Calculated properties

formula; space group; system; theory; remark; result; experiment
BaSrAg₈Zn₂; No. 187; -; DFT-HSE06; -; bulk modulus 56 GPa; -
Ba₅Ag₂Sn; No. 69; neutral tin monovacancy, pure-element reservoirs, 32-atom supercell; DFT-HSE06; doubtful: it includes the strain energy of another functional's geometry; formation energy 2.2 eV; -
V₂Ru; No. 164; (10-10) slab, slab thickness = 10.7 Å; DFT-HSE06; doubtful: it includes the strain energy of another functional's geometry; surface energy 3.0 J/m²; -
WRh₆Sn; No. 123; neutral tungsten monovacancy, pure-element reservoirs, 32-atom supercell; DFT-HSE06; doubtful: it includes the strain energy of another functional's geometry; formation energy 4.4 eV; -
AgAuS₂; No. 12; (010) slab, slab thickness = 7.2 Å; DFT (LDA); doubtful: it includes the strain energy of another functional's geometry; surface energy 1.1 J/m²; -
Y₆Si₂SbTe₃; No. 2; -; DFT-r2SCAN; -; "lattice constant a 4.278 Å; lattice constant b 8.690 Å; lattice constant c 9.664 Å"; -
Sc4CuAuAg6; I4mm; -; DFT-r2SCAN; -; formation energy -0.4 eV per atom; -
D024 TiPt₃; -; gold atom occupying a platinum lattice site (site 1 of 2), 8.33% Au doping; DFT-PBEsol; -; density of states within about 0.4 eV of the Fermi level 0.610 states/eV per atom; -
Sc₄Ni₅Zn; No. 123; (110) slab, slab thickness = 6.6 Å; DFT-PBEsol; -; surface energy 1.5 J/m²; -
In₃PAs₂; No. 6; sulfur atom occupying a phosphorus lattice site (site 1 of 2), 1 out of 4; DFT-HSE06; -; "computed widest gap near the Fermi level 0.351 eV; computed gap between filled and empty levels 0.000 eV"; undoped In3PAs2 (alloy, F-43m): band gap 0.7 eV (0 K, transmission edge and photoluminescence)
Zr2BN; Cmcm; (001) surface, 9.5 Å film; HSE12s; doubtful: it includes the strain energy of another functional's geometry; surface energy 2.7 J/m²; -
VNi₇; No. 225; -; DFT-PBEsol; -; "density of states within about 0.4 eV of the Fermi level 1.426 states/eV per atom; spin polarisation near the Fermi level -17.66 %; largest spin moment on one atom 0.518 μB"; -
Ir₂Cu₃; No. 166; (10-11) slab, slab thickness = 9.2 Å; DFT-r2SCAN; -; surface energy 2.3 J/m²; -
MgAg₂Ga₅; No. 55; neutral silver monovacancy, supercell size: 32 atoms; mBEEF; -; density of states within about 0.4 eV of the Fermi level 0.315 states/eV per atom; -
NbCr; Pm-3m; (110) surface, 8.7 Å film; DFT (LDA); doubtful: it includes the strain energy of another functional's geometry; surface energy 3.0 J/m²; -
rubidium trichlorostannate (RbSnCl₃); No. 38; (010) slab, slab thickness = 19.0 Å; PBEsol+D3; doubtful: the cells may differ in a second way, such as a distortion that only some of them made, so their differences needn't come from the stated change; ionization potential 5.1 eV; -
VSn3SSe7; Pm; sheet, 1 layer; rVV10; -; net magnetic moment 0.1 μB per atom; -
AcHO₂; No. 11; -; DFT-PBEsol; -; volume 15 Å³ per atom; -
IrGa₂O₆; -; (010)-oriented film, ~10 Å thick, indexed on the ordered crystal's axes, outermost O replaced by S; DFT-HSE06; doubtful; electron affinity 6.3 eV; -
yttrium vanadate (YVO₄); No. 141; chromium atom occupying a vanadium lattice site, 1 out of 8; DSH; -; "computed gap between filled and empty levels 4.745 eV; net spin moment of the cell 1 μB; largest spin moment on one atom 1.005 μB"; -
UReB₄; No. 65; (010) slab, slab thickness = 13.9 Å; DFT-PBEsol; -; surface energy 3.0 J/m²; -
RbKNaSb; No. 216; -; DFT-r2SCAN; -; mean electron effective mass 0.14 electron masses; -
Ir₄Zn₅; No. 139; (110) slab, slab thickness = 11.2 Å; HSEsol; doubtful: it includes the strain energy of another functional's geometry; surface energy 2.7 J/m²; -
L12 PtNi₃; -; -; AM05; -; "density of states within about 0.4 eV of the Fermi level 1.548 states/eV per atom; spin polarisation near the Fermi level -52.05 %; largest spin moment on one atom 0.703 μB"; -